DFT results

According to DFT-PBE, antiperovskite BPbSc3 has a crystallographic density D_x of 5.71 g/cc, a formation energy with respect to competing phases of -21 meV atom⁻¹, an atomisation energy per atom of 4.84 eV per atom and a density of states at the Fermi level of 0.28 per eV per atom.

According to DFT-r2SCAN, Sr2MnUO6 (space group P21/c) has a ΔH_f of -3.1 eV per atom.

According to DFT-PBEsol, YIr2Si2 (space group P4/nmm) (compare: structure) has a PBEsol equilibrium volume of 16.35 Å3/atom and a PBEsol formation enthalpy ΔH_f at 0 K of -1.099 eV per atom. In the lab, it shows a volume of 16.12 Å³/atom (293 K, diffraction).

According to DFT-r2SCAN, FeO6Y3 (space group #36) has a net magnetization of 0.5 μ_B/atom.